Simulation summary

Calculations on Li3AgCl3Br in I4mm with HSE06@PBE yield a theoretical band gap of 3.80 eV. Calculations on monoclinic MgZnO2 in C2/m with PBEsol yield a theoretical band gap of 2.18 eV. When Mg0.5Zn0.5O (alloy) is measured, the band gap is 4.5 eV (film, metastable solid solution). Calculations on rhombohedral NiPSe3 in R3 (ε_biax = +1.5% in the (0001) plane, all other strains zero) with TASK yield a theoretical band gap of 1.34 eV. When unstrained NiPSe3 (C2/m) is measured, the optical gap is 1.2 eV. With PBEsol, we obtain for a 2D form of PbSnCl4 (uniaxial strain of +4% parallel to the shortest primitive vector) a theoretical band gap of 2.19 eV. Calculations on orthorhombic BaCaGa4O8 in Imm2 ((001) biaxial strain, ε = +1%) with HSE06@PBE yield a theoretical band gap of 4.90 eV. With PBE, we obtain for cubic BaSrZr2O6 in Fm-3m ((111) biaxial strain, ε = -0.8%) a theoretical band gap of 3.20 eV. Calculations on orthorhombic GaAlAsSb in Pmm2 with PBE (remark: doubtful: the gap is so narrow that the bands may be crossed or inverted) yield a theoretical band gap of 0.12 eV. Calculations on trigonal SnSi5 in P3m1 ((0001) biaxial strain, ε = +1%) with GW (G0W0 from PBE) yield a theoretical band gap of 0.63 eV. With PBE, we obtain for hexagonal AuCuSn2 in P-6m2 a theoretical band gap of 0.00 eV. Calculations on ZnO (-1% [11-20] uniaxial strain) with PBEsol yield a theoretical band gap of 0.62 eV. Measurements on unstrained ZnO (adamantine, P63mc) find a band gap of 3.3 eV (300 K). With PBEsol, we obtain for trigonal NaLiNbSe2 in P3m1 a theoretical band gap of 0.00 eV. Calculations on orthorhombic BaCaZr2O6 in Imm2 with RPBE yield a theoretical band gap of 3.75 eV. With r2SCAN, we obtain for hexagonal W3MoS8 in P-6m2 ((0001) biaxial strain, ε = -4.5%) a theoretical band gap of 1.10 eV. As measured, Mo0.25W0.75S2 (alloy, P63/mmc) has a band gap of 2.27 eV (1 layer, 300 K, scanning tunnelling spectroscopy). Calculations on Cd3S2Se in P3m1 with PBE yield a theoretical band gap of 0.75 eV. With r2SCAN, we obtain for orthorhombic Cd3SeTe2 in Imm2 (in the Hg3SeTe2 lattice) a theoretical band gap of 0.85 eV. With PBE0, we obtain for trigonal ScInAlN3 in P3m1 (in the ScInGaN3 lattice) a theoretical band gap of 3.60 eV. With HSE06@PBE, we obtain for Sn2Ge2SeTe3 in Pm a theoretical band gap of 0.49 eV. Calculations on tetragonal Si5CGe4 in I-4m2 (ε_biax = +2% in the (001) plane, all other strains zero) with GFN1-xTB (tight binding) yield a theoretical band gap of 0.32 eV. Calculations on Sr2CaF6 in Immm (+2.4% biaxial strain in the (001) plane) with r²SCAN0 yield a theoretical band gap of 10.09 eV. With PBE0@PBE, we obtain for alpha-quartz SiO2 a theoretical band gap of 8.44 eV. Experiment gives SiO2 (P3221) a band gap of 9.0 eV (quartz, approximate). Calculations on TiAl3-type TaGa3 ((001) biaxial strain, ε = +1%) with LDA yield a theoretical band gap of 0.00 eV. With PBE0@PBE, we obtain for fluorite-type MgF2 in Fm-3m a theoretical band gap of 9.32 eV. Experimentally, MgF2 (P42/mnm) has a band gap of 12.2 eV. With MS2, we obtain for tetragonal PbTiO3 in P4mm ((100) biaxial strain, ε = +2.4%) a theoretical band gap of 1.95 eV. With PBEsol, we obtain for MnNiF4 in Cmmm (+2.25% biaxial strain in the (100) plane) a theoretical band gap of 0.56 eV. With PBE, we obtain for Sn3Si5 in P-43m (-1.2% uniaxial strain along [111]) a theoretical band gap of 0.44 eV. Calculations on trigonal In2Ga6Se5S3 in P3m1 ((0001) biaxial strain, ε = -0.75%) with HSE06@PBE yield a theoretical band gap of 1.60 eV. With PBEsol, we obtain for monoclinic YInGa2N4 in P2/m (in the YInAl2N4 lattice) a theoretical band gap of 0.57 eV. With PBE, we obtain for trigonal SnSi7C8 in P3m1 (+3% [11-20] uniaxial strain, lateral dimensions fixed) a theoretical band gap of 0.49 eV. With WC, we obtain for orthorhombic V2S5 in Cmmm a theoretical band gap of 0.00 eV. With HSE06@PBE, we obtain for tetragonal HfSiO4 in I-4m2 ((001) biaxial strain, ε = +1.5%) a theoretical band gap of 5.96 eV. When unstrained HfSiO4 (amorphous) is measured, the band gap is 6.0 eV. Calculations on tetragonal Al2SbAs in P-4m2 with PBE yield a theoretical band gap of 0.69 eV. With PBE, we obtain for cubic perovskite ScLaO3 in Pm-3m a theoretical band gap of 2.67 eV. As measured, ScLaO3 (Pnma) has a band gap of 6.0 eV (onset of optical conductivity).